Calculated properties

2H delafossite CuAlO<sub>2</sub>, +2.4% uniaxial strain along [11-20], other dimensions held
functional: r2SCAN+D3(BJ)
remark: doubtful
hole eff. mass (directional harmonic avg.): 7.897 m_e
observed: unstrained CuAlO2 (delafossite 3R, R-3m): hole mass 0.9 m_e (single crystal, in the basal plane, 300 K, ARPES)

MgZn<sub>6</sub>Se<sub>5</sub>Te<sub>2</sub> [R3m], +0.8% biaxial strain in the (0001) plane
functional: r²SCAN
hole eff. mass (directional harmonic avg.): 0.395 m_e
energy relative to the unstrained structure: 1.024 meV/atom
half-trace of the in-plane stress tensor (compression negative): 0.878 GPa

BN [P-6m2], +1% uniaxial strain along [1-100]
functional: DFT-LDA
remark: doubtful
hole eff. mass (directional harmonic avg.): 1.333 m_e

Sr4Zr3TiO12 [P4/mmm], at 2 GPa
functional: AM05
hole eff. mass (directional harmonic avg.): 1.425 m_e

LiCa<sub>2</sub>AgCl<sub>6</sub> [R3], at 0.5 GPa
functional: vdW-DF
hole eff. mass (directional harmonic avg.): 3.432 m_e

2H-AgAlO<sub>2</sub>
functional: PBEsol+D3(BJ)
remark: doubtful
hole eff. mass (directional harmonic avg.): 2.886 m_e

Hf<sub>2</sub>Zr<sub>2</sub>S<sub>7</sub>Se [P3m1], -1% uniaxial strain along [0001]
functional: r²SCAN
hole eff. mass (directional harmonic avg.): 0.331 m_e

C<sub>8</sub>H<sub>6</sub>Br<sub>4</sub> [P-1]
functional: rVV10
remark: doubtful
hole eff. mass (directional harmonic avg.): 1.994 m_e

BP [P6<sub>3</sub>/mmc], +1.5% biaxial strain in the (0001) plane
functional: GFN1-xTB (tight binding)
remark: doubtful
hole eff. mass (directional harmonic avg.): 0.536 m_e

Hf<sub>3</sub>TiO<sub>8</sub> [Cmmm]
functional: GGA-PBEsol
remark: doubtful
hole eff. mass (directional harmonic avg.): 0.683 m_e

InAl4P4Sb [R3m], +3% biaxial strain in the (0001) plane
functional: SCAN
hole eff. mass (directional harmonic avg.): 0.284 m_e

SrCuSF [P4/nmm], -3.6% uniaxial strain along [001], other dimensions held
functional: GGA-PBEsol
remark: doubtful
hole eff. mass (directional harmonic avg.): 0.852 m_e

CsSbTe2 [R3m], +2.4% shear strain between [0001] and [11-20]
functional: GGA-PBEsol
remark: doubtful
hole eff. mass (directional harmonic avg.): 1.335 m_e

BaSrZr<sub>2</sub>O<sub>6</sub> [R3m]
functional: GGA-PBEsol
remark: doubtful
hole eff. mass (directional harmonic avg.): 1.322 m_e

C<sub>6</sub>H<sub>16</sub>Ga<sub>2</sub>Cl<sub>4</sub>N<sub>2</sub> [P-1]
functional: r2SCAN+D3(BJ)
hole eff. mass (directional harmonic avg.): 2.566 m_e

Sr<sub>2</sub>TeI<sub>2</sub> [R-3m]
functional: rev-vdW-DF2
hole eff. mass (directional harmonic avg.): 0.611 m_e
modulus of rigidity (Hill average): 9.12 GPa
Hill Young's modulus E<sub>H</sub>: 23.13 GPa
elastic stiffness constant C<sub>11</sub>: 35.95 GPa
elastic stiffness constant C<sub>12</sub>: 9.79 GPa

MgZn<sub>3</sub>SeTe<sub>3</sub> [R3m]
functional: SG4
hole eff. mass (directional harmonic avg.): 0.234 m_e

β-quartz SiO<sub>2</sub>, +0.8% uniaxial strain along [0001]
functional: DFT-LDA
remark: doubtful
hole eff. mass (directional harmonic avg.): 2.564 m_e

C2HBr5 [Pnma], at 1.5 GPa
functional: rVV10
hole eff. mass (directional harmonic avg.): 1.848 m_e

CaGeCl<sub>4</sub> [C2/m], on the lattice of CaSnCl4
functional: r2SCAN-L
hole eff. mass (directional harmonic avg.): 1.448 m_e

C<sub>8</sub>H<sub>6</sub>Te<sub>2</sub> [P2<sub>1</sub>/c]
functional: optB88-vdW
remark: doubtful
hole eff. mass (directional harmonic avg.): 1.595 m_e

Ga<sub>2</sub>Al<sub>5</sub>P<sub>7</sub> [R3m], +1% uniaxial strain along [11-20]
functional: r²SCAN
hole eff. mass (directional harmonic avg.): 0.380 m_e
energy relative to the unstrained structure: 0.862 meV/atom
uniaxial stress (tension positive): 1.376 GPa

ScGa<sub>2</sub>AlN<sub>4</sub> [Pm], at 4 GPa
functional: r2SCAN+rVV10
remark: doubtful
hole eff. mass (directional harmonic avg.): 0.662 m_e

GaBiTa<sub>2</sub>O<sub>8</sub> [Cm]
functional: GGA-PBEsol
hole eff. mass (directional harmonic avg.): 1.360 m_e